DFT results

Within PBE, the (001) surface of RuCoAl2 in P21, #4 (4.7-Å-thick slab) is found to have a work function of 4.33 eV.
Ga3AlN3P in Cm, #8 was studied in PBEsol, where its shear modulus (Hill average) equals 80.70 GPa, its Young's modulus (Hill average) equals 204.8 GPa, its Poisson's ratio (Hill average) equals 0.269, its Vickers hardness (empirical estimate) equals 12.19 GPa, its longitudinal speed of sound in a polycrystal equals 7.218 km/s and its transverse speed of sound in a polycrystal equals 4.057 km/s.
Within PBEsol, Zn replacing Al (Zn(Al)) (next to 10 Al and 2 Nb) in NbAl5 in C2/c, #15 (1 in every 30 substituted) is found to have a density of states within about 0.4 eV of the Fermi level of 0.331 states/eV per atom.
Within PBEsol, the (010) surface of SrCl2 in Pnnm (10.0 Å film) is found to have an ionization potential of 7.52 eV.
Within PBE+D3(BJ), WHf2MoS5Se3 in Pm, #6 is found to have a formation energy of -0.99 eV per atom.
Within r²SCAN, Pt6NiIrSi8 in Cm is found to have a mean distance from Ni to its 6 nearest neighbours of 2.436 Å and a mean distance from Ir to its 6 nearest neighbours of 2.449 Å.
When HfNi (Cmcm) is measured, the formation enthalpy is -96.7 kJ/mol (by direct synthesis calorimetry). Within PBEsol, B33 HfNi is found to have a formation energy of -0.53 eV per atom.
Within PBE, the (010) surface of Ga3AlAs4 in Cm, #8 (4.1-Å-thick slab) is found to have an ionization potential of 5.35 eV.
Within AM05, a neutral Zr vacancy (V(Zr)) (8-fold site) in Zr3GeO8 in I-42m, #121 (24-atom supercell, referenced to the pure elements) (remark: doubtful: it includes the strain energy of another functional's geometry) is found to have a formation energy of 16.82 eV.
Within r²SCAN, V substituting for Ti (site 2 of 2) in NbTi3O8 in Cmmm (1 in 6) is found to have a lattice constant a of 6.569 Å, a lattice constant b of 6.619 Å, a lattice constant c of 5.970 Å, a mean distance from the doped site to its 6 nearest neighbours of 2.034 Å and a change in volume per atom of -0.051 %.
In experiments on LiAlO2 (P41212), the volume is 10.43 Å³/atom (345 K, diffraction). Within PET-OMAD-S (machine-learned potential), layered alpha-LiAlO2 is found to have a volume of 8.0 Å³ per atom.
Fe2PtPd in I4/mmm, #139 was studied in PBE (remark: doubtful: it includes the strain energy of another functional's geometry), where its formation energy equals -0.17 eV per atom.
Within SCAN, a (100)-oriented slab of ZrO2 (approximately 8 Å thick, with S on the outermost O sites) is found to have an electron affinity of 5.19 eV.
The (11-20) surface of GeSiC2 in R3m, #160 (4.7-Å-thick slab) was studied in AM05, where its work function equals 4.89 eV.
Within PBE, a neutral Hf vacancy in HfZrO4 in P-421m (24-atom cell, from the pure elements) (remark: doubtful: it includes the strain energy of another functional's geometry) is found to have a formation energy of 17.66 eV.
The (110) surface of HfTaB2 in P4/mmm, #123 (9.3-Å-thick slab) was studied in LDA (remark: doubtful: it includes the strain energy of another functional's geometry), where its surface energy equals 2.68 J/m².